- rutile HfO₂: GGA-PBEsol mean atomic volume 12.5 Å³/atom [experiment: HfO2 (P21/c): volume 11.53 Å³/atom (diffraction)]
- beta-brass (CuZn) (Pm-3m): revPBE mean atomic volume 13.3 Å³/atom [experiment: volume 12.77 Å³/atom (diffraction)]
- Li₃La (P4/mmm, No. 123): r²SCAN (remark: doubtful) mean atomic volume 27.7 Å³/atom
- ordered Ge₀.₅Si₀.₅O₂ (P2₁, No. 4): r²SCAN mean atomic volume 14.4 Å³/atom
- zinc blende SiC, +2% uniaxial strain along [110]: MEAM (force field) mean atomic volume 10.5 Å³/atom [experiment: unstrained SiC (F-43m): volume 10.35 Å³/atom (diffraction)]
- ScCuS2 (P3m1), -0.8% uniaxial strain along [0001]: GGA-PBEsol mean atomic volume 17.5 Å³/atom [experiment: unstrained ScCuS2 (P3m1): volume 18.40 Å³/atom (diffraction)]
- Zr10CrSb5 (I422): PET-OMAD-S (machine-learned potential) mean atomic volume 21.0 Å³/atom
- Fe₃AuAlB₇ (Pm, No. 6): GGA-PBEsol mean atomic volume 9.2 Å³/atom
- cubic VC: GGA-PBE mean atomic volume 9.0 Å³/atom [experiment: volume 9.14 Å³/atom (diffraction)]
- TiNbAlC (P3̄m1, No. 164), +0.75% biaxial strain in the (0001) plane: PET-MAD-S 1.6 (machine-learned potential) mean atomic volume 14.4 Å³/atom
- dhcp Al: EAM (force field) mean atomic volume 16.6 Å³/atom [experiment: Al (Fm-3m): volume 16.41 Å³/atom (diffraction)]
- PbSi₂S (Cm, No. 8), at 3 GPa: DFT-LDA mean atomic volume 20.0 Å³/atom
- Ga₂AlAsSb₂ (P3m1, No. 156), +0.5% biaxial strain in the (0001) plane: SevenNet-l3i5 (machine-learned potential) mean atomic volume 28.0 Å³/atom
- TaTiO4 (Cmmm): GGA-PBEsol mean atomic volume 11.1 Å³/atom
- PbTi₂SnO₆ (P4mm, No. 99), +0.75% biaxial strain in the (110) plane: GGA-PBEsol mean atomic volume 13.1 Å³/atom
- Pb₂MnZnO₄ (P4/mmm, No. 123): GGA-PBE (remark: not the ground state) mean atomic volume 15.7 Å³/atom